Calculated properties

r²SCAN+rVV10 predicts that shandite-type Pb2Pd3S2 has a mean atomic volume of 20.4 Å^3/atom.
r²SCAN predicts that Ge3In2N8Zn3 [Pc] has a mean atomic volume of 12.3 Å^3/atom.
r²SCAN+rVV10 predicts that Ag11Sb5Si6Te22 [C2] has a mean atomic volume of 28.2 Å^3/atom.
r²SCAN gives Li3Tl7 [P6_3mc] a mean atomic volume of 25.1 Å^3/atom.
r²SCAN predicts that GaS2Sc [R-3m] has a mean atomic volume of 21.0 Å^3/atom.
r²SCAN gives orthorhombic perovskite GaO3Pr a mean atomic volume of 11.7 Å^3/atom.
r²SCAN+rVV10 predicts that FGeI3 [R3m] has a mean atomic volume of 37.8 Å^3/atom.
r²SCAN predicts that cinnabar-type HgTe has a mean atomic volume of 32.8 Å^3/atom. Experimentally, HgTe (F-43m) has a volume of 33.70 Å³/atom (diffraction).
r²SCAN gives rhombohedral Al4C3 a mean atomic volume of 11.4 Å^3/atom. When Al4C3 (R-3m) is measured, the volume is 11.42 Å³/atom (diffraction).
GGA-PBEsol predicts that CaNiSiZn [Cmcm] has a mean atomic volume of 17.2 Å^3/atom.
r²SCAN+D3 gives AlBr3CaTe [P3m1] a mean atomic volume of 32.3 Å^3/atom.
r²SCAN gives B2Ir2Zr [P3_1] a mean atomic volume of 12.2 Å^3/atom.
r²SCAN predicts that CuH3Rh2 [P-3m1] has a mean atomic volume of 7.9 Å^3/atom.
r²SCAN gives InAlSe2S [R3m] a mean atomic volume of 24.7 Å^3/atom.
r²SCAN gives AgBiCa [P6_3mc] a mean atomic volume of 26.6 Å^3/atom.
r²SCAN gives CrCuSe2 [R3m] a mean atomic volume of 19.1 Å^3/atom. In experiments on it, the volume is 18.89 Å³/atom (diffraction).
r²SCAN+D4 predicts that BiBr4Ga [C2/m] has a mean atomic volume of 33.4 Å^3/atom.
r²SCAN predicts that F5HLiP [P-1] has a mean atomic volume of 10.9 Å^3/atom.
r²SCAN gives O4TiZn2 [Imma] a mean atomic volume of 10.8 Å^3/atom. In experiments on O4TiZn2 (P4322), the volume is 10.81 Å³/atom (diffraction).
r²SCAN predicts that Ge3Li7Zn5 [Fmm2] has a mean atomic volume of 14.8 Å^3/atom.
r²SCAN predicts that Mg5Sn3Sr [P4/mmm] has a mean atomic volume of 25.8 Å^3/atom.
r²SCAN+rVV10 predicts that S4W2Xe [P-6m2] has a mean atomic volume of 25.2 Å^3/atom.
r²SCAN predicts that BaCd2Ge2 [I4/mmm] has a mean atomic volume of 25.1 Å^3/atom. In the lab, it shows a volume of 25.03 Å³/atom (298 K, diffraction).
r²SCAN+rVV10 predicts that F8I2Pb5 [R3m] has a mean atomic volume of 19.9 Å^3/atom.
DFT-LDA gives Au7Cd6Ta3 [P4/mmm] a mean atomic volume of 17.5 Å^3/atom.
r²SCAN+rVV10 predicts that Cl3KSn [R3c] has a mean atomic volume of 32.5 Å^3/atom.
r²SCAN+rVV10 gives Ca2ClCu2 [P6_3/mmc] a mean atomic volume of 22.5 Å^3/atom.
PBE+D3 predicts that ZrICl [P3m1] has a mean atomic volume of 25.4 Å^3/atom.
r²SCAN+rVV10 gives Ge2LaRu2 [I4/mmm] a mean atomic volume of 18.6 Å^3/atom.
r²SCAN+rVV10 predicts that BaTe2Y [R-3m] has a mean atomic volume of 34.7 Å^3/atom.
GGA-PBEsol predicts that Ge12Pt4Y [Im-3] has a mean atomic volume of 18.7 Å^3/atom.
r²SCAN predicts that Ca2O3Y [C2/m] has a mean atomic volume of 13.7 Å^3/atom.